DFT results

[DFT (PBEsol)] rocksalt LaSe (remark: without LO-TO splitting): highest Γ-point phonon frequency = 188 cm-1
[PET-OMat-S+D3(BJ) (machine-learned potential)] monoclinic CdMnS2 (Cm, No. 8): enthalpy of formation = -0.68 eV/atom
[PBE+D3(BJ)] trigonal HfMo2ReS8 (P3m1, No. 156): enthalpy of formation = -0.93 eV/atom
[DFT (PBE)] tetragonal WVN2 (P4/mmm, No. 123) (remark: doubtful): frequency of the lowest Γ-point optical mode (negative values denote imaginary frequencies) = -317.2 cm-1
[LAK] orthorhombic AgCuAl2 (Pmm2, No. 25), +4.5% uniaxial strain along [001]: density of states N(E) averaged over approximately E_F ± 0.2 eV = 0.238 states/eV per atom, average Fermi velocity = 8.688 10⁵ m/s
[PET-MAD-S 1.6 (machine-learned potential)] orthorhombic In2GaAlAs4 (Pmm2, No. 25), -1.6% biaxial strain in the (100) plane: total energy per atom referenced to zero strain = 5.060 meV/atom, avg. in-plane stress (+ = tension) = -2.010 GPa
[DFT (PBEsol)] triclinic Ge2SnSiO8 (P1, No. 1): a = 5.174 Å, lattice constant b = 5.217 Å, cell length c = 8.749 Å, ρ = 3.391 g cm⁻³, mean nearest-neighbour (NN) spacing = 1.716 Å, smallest first-neighbour distance of tin = 1.934 Å
[DFT (PBEsol)] monoclinic ordered PdGe0.4Si0.6 (C2/m, No. 12), at 4 GPa (remark: doubtful: the average over energy may be far from the value at the Fermi level itself, and can even change the other way): density of states N(E) averaged over approximately E_F ± 0.2 eV = 0.323 states/eV per atom
[DFT (PBEsol)] CaMg2Bi2 (P-3m1) (remark: without LO-TO splitting): highest Γ-point phonon frequency = 235 cm-1
[DFT (PBEsol)] monoclinic In3Ga2AlSb6 (C2, No. 5): ρ = 5.435 g cm⁻³, mean nearest-neighbour (NN) spacing = 2.706 Å, a = 14.18 Å, lattice constant b = 6.310 Å, cell length c = 8.953 Å, lattice angle β of the conventional cell = 108.7 °
[GFN1-xTB (tight binding)] RuNi3Si4 (Pm): cell volume per atom = 14.2 Å³ per atom
[GW (G0W0 from PBE)] hexagonal BN (P-6m2, No. 187), +1% uniaxial strain along [11-20]: theoretical band gap = 5.75 eV; vs experiment: unstrained BN (P-6m2): optical gap 6.04 eV (deep-UV cryogenic micro-photoluminescence of the exciton)